## ZnPt3O6 (Cmmm)
r²SCAN results
formation energy: -0.85 eV per atom

## MnTcF6 (P42nm)
r²SCAN results
lead of parallel spins over the best other order: -30 meV per magnetic atom

## CsCo(SeO₄)₂ (P3̄, no. 147)
r2SCAN+U results
computed least direct gap: 1.65 eV

## Sc(SO₄)Cl (C2/c, no. 15)
r2SCAN+rVV10 results
computed band gap: 4.58 eV

## Sm₃Fe₄ThO₁₂ (R3, no. 146)
HSE results
volume: 12.0 Å³ per atom

## KCaAs (F4̄3m, no. 216)
HSE results
computed band gap: 2.78 eV

## PbSn₂Br₆ (C2/m, no. 12)
HSE06 with spin-orbit coupling results
computed band gap: 2.70 eV

## CsRbO (Pnma, no. 62)
HSE results
computed least direct gap: 3.58 eV

## MnBO₃ (C2/c, no. 15)
r²SCAN results
volume: 9.0 Å³ per atom

## NaBa₂AgP₂ (P6̄m2, no. 187)
r2SCAN+rVV10 results
volume: 26.8 Å³ per atom

## CsS (Immm)
GGA-PBE results
density: 3.11 g/cm³
energy above competing phases: -61 meV/atom
cohesive energy: 2.85 eV/atom
measured: density = 3.83 g/cm³

## Zr₃Ta₅V₁₆ (P3m1, no. 156), NSP calculation
r²SCAN results
density: 8.92 g/cm³
cohesive energy: 5.54 eV/atom
states at Fermi level: 1.078 per eV per atom

## La₂SnSe₄ (I4̄2d, no. 122)
HSE results
computed least direct gap: 2.42 eV

## L10 MnGa (P4/mmm)
GGA-PBE results
volume: 13.4 Å³ per atom

## BaLaAgSe₃ (Cmcm, no. 63)
r²SCAN results
density: 5.88 g/cm³
energy above competing phases: -30 meV/atom
cohesive energy: 4.60 eV/atom

## Y₃ScO₆ (R3̄, no. 148)
HSE results
computed band gap: 6.22 eV

## Mn₅FeAl₂ (P4̄m2, no. 115)
r2SCAN+rVV10 results
magnetisation with spins free to turn: 0.43 T
lead of the lowest order, collinear or not, over parallel spins: 150 meV per magnetic atom

## ZrCoGe (P4/nmm)
r²SCAN results
net magnetic moment: 0.29 μB per atom

## NaOH (caustic soda) (Cm, no. 8)
r2SCAN+rVV10 results
formation energy: -1.43 eV per atom
measured: NaOH (Cmcm): formation enthalpy = -425.8 kJ/mol (powder, 298.15 K, solution calorimetry in water)

## Pb₅Bi₂O₈ (P1, no. 1)
r2SCAN+rVV10 results
net magnetic moment: 0.00 μB per atom

## Cs2CrO3 (C2/c)
r2SCAN+U results
volume: 19.5 Å³ per atom

## Cs2MnPdF6 (Fm-3m)
r²SCAN results
largest atomic moment: 3.98 μB
magnetisation: 0.21 T
lead of parallel spins over the best other order: 67 meV per magnetic atom

## CaEuTh₂P₄ (R3̄m, no. 166)
r2SCAN+U results
energy of the trivalent state above the divalent one: 0.40 eV per ion
shrinkage in volume from the divalent to the trivalent state: 4.6 %

## TiVRh6 (Fm-3m)
r²SCAN results
density: 10.87 g/cm³
energy above competing phases: -1 meV/atom
cohesive energy: 5.80 eV/atom
states at Fermi level: 0.59 per eV per atom